Computed values

formula & space group & case & method & remark & result & observed \\
\hline
BaMoS$_{4}$ & I4$_{1}$/a, tetragonal & +2.4% biaxial strain in the (001) plane, other dimensions held & PET-OMat-S (machine-learned potential) & - & energy relative to the unstrained cell 6.205 meV/atom; mean in-plane stress, positive in tension 1.342 GPa & - \\
W3VS6Se2 & P3m1 & - & r²SCAN+D3(BJ) & - & theoretical band gap 0.00 eV & - \\
SnSi3O8 & Immm & -2.25% uniaxial strain along [100], other dimensions held & r²SCAN & - & mean distance to the nearest neighbour 1.778 Å; shortest distance from Si to its first shell of neighbours 1.737 Å; longest distance from Si to its first shell of neighbours 1.968 Å & - \\
Si$_{4}$TaTiV$_{2}$ & Pmm2, orthorhombic & - & PET-OMAD-S (machine-learned potential) & doubtful: it relaxed to a cell whose proportions differ from the given one's by over 8% & volume 14.0 Å³/atom & - \\
F$_{6}$HgK$_{2}$ & Fm$\bar{3}$m, cubic & - & r²SCAN & - & formation energy -1.90 eV/atom & - \\
ordered Ta$_{0.25}$Nb$_{0.75}$Fe$_{2}$ & R3m, rhombohedral & spins ferromagnetic & mBEEF & doubtful: it includes the strain energy of another functional's geometry & formation energy -0.06 eV/atom & - \\
AlGaO3 & C2/c & -0.8% biaxial strain in the (001) plane & r²SCAN & - & lattice constant a 9.273 Å; lattice constant b 8.411 Å; lattice constant c 5.031 Å; density 4.944 g/cm³; mean distance to the nearest neighbour 1.841 Å; shortest distance from Ga to its first shell of neighbours 1.812 Å & - \\
GaNiPtRh & F$\bar{4}$3m, cubic & +1.5% biaxial strain in the (110) plane & PBEsol+DMFT & - & theoretical band gap 0.00 eV & - \\
HfGeO4 & I-4m2 & - & HSE06 & - & theoretical band gap 4.78 eV & - \\
AlFe$_{2}$Hf & P4/mmm, tetragonal & P4/mmm order with 67% unlike pairs & PBEsol & - & net magnetic moment 0.16 μB/atom & - \\
PbSeSnTe & P4mm, tetragonal & -1.5% uniaxial strain along [001] & PBEsol & - & volume 29.6 Å³/atom & - \\
Au$_{4}$Cu$_{2}$Y & I4/mmm, tetragonal & - & PET-OMAD-S (machine-learned potential) & - & volume 17.1 Å³/atom & - \\
Al$_{2}$N$_{4}$SiZn & Pm, monoclinic & - & LAK & - & theoretical smallest direct gap 3.370 eV & - \\
Rh7Tl & Fm-3m & - & r²SCAN & - & formation energy 0.10 eV/atom & - \\
TiTaIrRu5 & Pmm2 & - & LDA & doubtful: it includes the strain energy of another functional's geometry & formation energy -0.27 eV/atom & - \\
Ge$_{2}$H$_{7}$N$_{3}$O$_{2}$ & P$\bar{1}$, triclinic & - & optB86b-vdW & doubtful & hole mass (harmonic mean over directions) 2.907 m_e & - \\
Cu$_{7}$Si$_{2}$ & P$\bar{3}$m1, trigonal & - & BEEF-vdW & - & formation energy 0.00 eV/atom & - \\
cubic BaNbO$_{3}$ & - & - & vdW-DF-cx & - & density of states within about 0.2 eV of the Fermi level 0.247 states/eV per atom & - \\
CoGe$_{4}$Pd$_{3}$Sr$_{2}$ & P$\bar{4}$m2, tetragonal & - & r²SCAN & - & net magnetic moment 0.15 μB/atom & - \\
BaGdS2 & R-3m & -2.4% biaxial strain in the (0001) plane & SCAN+rVV10 & - & net magnetic moment 1.79 μB/atom & - \\
alpha-CoNaO$_{2}$ & - & - & PBEsol & - & lattice constant a 2.890 Å; lattice constant c 15.38 Å; density 5.100 g/cm³; mean distance to the nearest neighbour 2.023 Å; shortest distance from Co to its first shell of neighbours 1.925 Å; longest distance from Co to its first shell of neighbours 1.925 Å & a = 2.886, c = 15.587 Å (O3-type layered, 300 K, hexagonal setting, synchrotron powder XRD) \\
NiAs-type NbS & P6$_{3}$/mmc, hexagonal & - & optB88-vdW & - & volume 15.8 Å³/atom & volume = 15.42 Å³/atom (diffraction) \\
ZnIrH6 & R-3 & - & vdW-DF-C09 & doubtful: it includes the strain energy of another functional's geometry & formation energy 0.21 eV/atom & - \\
CaNSbSr$_{2}$ & Imma, orthorhombic & - & BLYP+D3 & doubtful: the gap is so narrow that the bands may be inverted & hole mass (harmonic mean over directions) 0.175 m_e & - \\
TaNb3N4 & P21/m & at 12 GPa & PBEsol & - & density of states within about 0.4 eV of the Fermi level 0.384 states/eV per atom & - \\
Co5Al7 & Amm2 & +1.5% shear strain between [100] and [010] & MACE-MPA-0 (machine-learned potential) & - & energy relative to the unstrained cell 0.856 meV/atom; shear stress 1.427 GPa & - \\
AlMn & Pm$\bar{3}$m, cubic & spins up-up-down-down & LDA & - & volume 11.9 Å³/atom & - \\
BaCl$_{3}$Rb & R$\bar{3}$, rhombohedral & - & evGW0@r²SCAN & - & theoretical smallest direct gap 8.156 eV & - \\
CdPbRb$_{2}$ & Cmcm, orthorhombic & - & PBE0 & - & theoretical smallest direct gap 1.180 eV & - \\
Hf$_{2}$Mg$_{2}$Zr & I4/mmm, tetragonal & - & v2-sregTM & - & density of states within about 0.2 eV of the Fermi level 0.696 states/eV per atom & - \\
powellite (CaMoO$_{4}$) & - & - & PBEsol & - & formation energy -2.63 eV/atom & formation enthalpy = -369.5 kcal/mol (298 K) \\
Mn3NbFe2 & P4/mmm & - & r²SCAN & - & net magnetic moment 2.30 μB/atom & - \\